Calculated properties

Within r2SCAN, NbZr2TiO8 (I-4, tetragonal) (remark: doubtful: it includes the strain energy of another functional's geometry) is found to have a formation energy of -3.33 eV/atom. La2RuAlO6 (P4/mmm, tetragonal) was studied in PET-OMat-S (machine-learned potential), where its shear modulus (Hill average) equals 59.49 GPa, its Young's modulus (Hill average) equals 161.2 GPa, its elastic constant C11 equals 314.4 GPa, its elastic constant C12 equals 157.7 GPa, its elastic constant C13 equals 91.22 GPa and its elastic constant C33 equals 361.0 GPa. C15 CaIr2 (Fd-3m, cubic) was studied in PBEsol, where its density of states within about 0.2 eV of the Fermi level equals 0.975 states/eV per atom. Within GW (G0W0 from PBE), fluorite MgF2 (Fm-3m, cubic) is found to have a theoretical smallest direct gap of 10.82 eV. In the lab, MgF2 (P42/mnm) shows a band gap of 12.4 eV (reflectance). A sheet of VSnSe3S (strained -1.6% along both in-plane axes) was studied in PBE, where its density of states within about 0.2 eV of the Fermi level equals 0.451 states/eV per atom, its spin polarisation near the Fermi level equals 59.58 % and its largest spin moment on one atom equals 1.201 μB. AgCd2AlTe4 (P1, triclinic) was studied in r2SCAN, where its density equals 5.453 g/cm³, its mean distance to the nearest neighbour equals 2.695 Å, its lattice constant a equals 7.882 Å, its lattice constant b equals 7.885 Å and its lattice constant c equals 9.085 Å. Within LDA, Sn2Si6C5Ge3 (P3m1, trigonal) (remark: doubtful: it includes the strain energy of another functional's geometry) is found to have a formation energy of 0.28 eV/atom. ordered Ge0.5Si0.5C (R3m, rhombohedral) was studied in r²SCAN+rVV10, where its theoretical band gap equals 1.43 eV. Within LDA (VWN), cubic VFeSb (lattice fixed to that of NbFeSb) is found to have a theoretical band gap of 0.26 eV. Li2TiMoO6 (P4/mmm, tetragonal) was studied in CHGNet 0.3.0 (machine-learned potential), where its lowest optical phonon at the zone centre (negative if imaginary) equals -252.9 cm⁻¹. Mg3Ag2S4 (P-43m) was studied in PET-OMat-S (machine-learned potential), where its formation energy equals -0.88 eV/atom. Within PET-MAD-S 1.6 (machine-learned potential), GeSc2Te4 (I-4m2) is found to have a volume of 29.5 Å³/atom. monteponite (CdO) was studied in PW91 (remark: doubtful), where its density of states within about 0.2 eV of the Fermi level equals 0.043 states/eV per atom. TaN (P6_3/mmc, hexagonal) was studied in PET-MAD-S 1.6 (machine-learned potential), where its formation energy equals -1.08 eV/atom. In the lab, TaN (phase not stated) shows a formation enthalpy of -58.2 kcal/mol (298 K). Ru9Pt (P-6m2, hexagonal) (pressurized to 3 GPa) was studied in optB88-vdW, where its theoretical band gap equals 0.00 eV. Within HSEsol, a sheet of BSb is found to have an ionization potential of 4.79 eV.